Calculated properties

According to HSEsol, ordered Mg0.25Hg0.25Cd0.5S (No. 121) has a heat of formation of -0.84 eV per atom.

According to r2SCAN, molybdenum mononitride (No. 64) has a calculated band-gap energy of 0.00 eV. Experiment gives MoN (hexagonal, ordered, P63mc) a band gap of 0 eV (a metal, no gap).

According to r²SCAN+U, La2GaAlO6 (C2/m) has a calculated band-gap energy of 4.39 eV.

According to r2SCAN, the (30-31) surface of Nb2WC3 (P-62m) has a surface formation energy of 2.72 J m-2.

According to r2SCAN, NiMn7O16 (P2/m) has a D_calc of 5.33 g/cm^3, an energy above the convex hull of competing phases of 22 meV per atom and a cohesive energy (E_coh) of 4.88 eV per atom.

According to r2SCAN, Y2HfS5 (C2/m) has a volume of 25.8 Å3/atom. Measurements on Y2HfS5 (Pnma) find a volume of 19.96 Å³/atom (diffraction).

According to r2SCAN, strontium monosilicide (No. 14) has a calculated band-gap energy of 0.48 eV.

At the r2SCAN level, magnesium hydroxybromide (No. 156) shows a volume of 14.3 Å3/atom.

According to HSE06, Sm2OS2 (No. 14) (remark: 4f levels left out) has a calculated minimum vertical gap between the valence and conduction bands of 3.50 eV.

At the r2SCAN level, Pb2Sc4N3 (P-3m1) shows a volume of 16.7 Å3/atom.

According to r2SCAN, ordered Mg0.5Cd0.5Te (No. 65) has a high-frequency dielectric constant ε∞ (r2SCAN) of 5.72.

According to r2SCAN, the (210) facet of Nb4Sc4Ba7CsO24 (No. 215) has a surface formation energy of 1.29 J m-2.

According to r2SCAN, CuPrO2 (No. 194) (remark: 4f moments left out) has a magnetic moment per atom of 0.00 μB/atom.

According to r2SCAN, GaZr6Mg (No. 225) has a D_calc of 6.22 g/cm^3, a cohesive energy (E_coh) of 4.99 eV per atom and a N(EF) of 0.903 per eV per atom.

At the r2SCAN level, In2Pt2NiZr3Sb (No. 44) shows a magnetic moment per atom of 0.00 μB/atom.

At the r2SCAN level, Ta3B4As2 (Immm) shows a heat of formation of -0.51 eV per atom.

According to r2SCAN, Ta3ZrN6 (No. 1) has a volume of 13.2 Å3/atom.

At the r²SCAN+rVV10 level, the (111) facet of RuPtP8F24 (No. 38) (remark: perhaps lowered by a distortion) shows a surface formation energy of 0.09 J m-2.

According to the RPA on parting layers (on PBEsol's orbitals, with r²SCAN+rVV10's spacing and relaxation), Li2VO4H (No. 4) has a RPA exfoliation energy of 26.2 meV/Å^2.

At the r2SCAN level, BeThN2 (P21/c) shows a bulk modulus B0 of 139 GPa.

According to r2SCAN, In4IrBa (No. 51) has a volume of 25.6 Å3/atom. In experiments on In4IrBa (Pmma), the volume is 25.03 Å³/atom (273 K, diffraction).

According to rev-vdW-DF2, La2K2Se3 (No. 166) has a volume of 35.4 Å3/atom.

According to r²SCAN+U, Cr2CuKO4 (No. 164) has an elastic shear modulus of 66 GPa and an E of 171 GPa.

At the r2SCAN level, Au4PtPd4Ta (No. 65) shows a magnetic moment per atom of 0.00 μB/atom.

At the r2SCAN level, the (010) facet of In2NiLu (No. 63) (without spin polarization) shows a surface formation energy of 1.16 J m-2.

At the r2SCAN level, BaB4N5H (Pnma) shows an energy above the convex hull of competing phases of 26 meV per atom.

According to r2SCAN, SmTcGe (P4/nmm) has a heat of formation of -0.53 eV per atom.

According to r²SCAN+rVV10, the (112) facet of Bi5Ba4As2 (No. 10) has a surface formation energy of 0.51 J m-2.

At the r2SCAN level, face-centered cubic lanthanum shows a D_calc of 6.25 g/cm^3, an energy above the convex hull of competing phases of 12 meV per atom, a cohesive energy (E_coh) of 3.92 eV per atom and a N(EF) of 1.97 per eV per atom. Measurements on it find a density of 6.17 g/cm³ (β (cubic)). Measurements on La (P63/mmc) find a cohesive energy of 103 kcal/mol, or 4.467 eV per atom.

According to the study of adsorption in HSE06 (starting from r²SCAN's structures), the (0001) facet of Ga2Pt9Ta (No. 164) has a HSE06 ΔE_ads(H) of -0.90 eV, a HSE06 ΔE_ads(S) of -1.43 eV and a HSE06 adsorption energy difference ΔE_H* − ΔE_S* of 0.54 eV.

At the r2SCAN level, Sn3Cu2Mn2 (No. 62) (remark: the magnetic order is undecided) shows a magnetic moment per atom of 0.48 μB/atom.

At the r²SCAN+rVV10 level, the (01-11) facet of Bi2Mn2Ba (No. 164) shows a surface formation energy of 0.46 J m-2.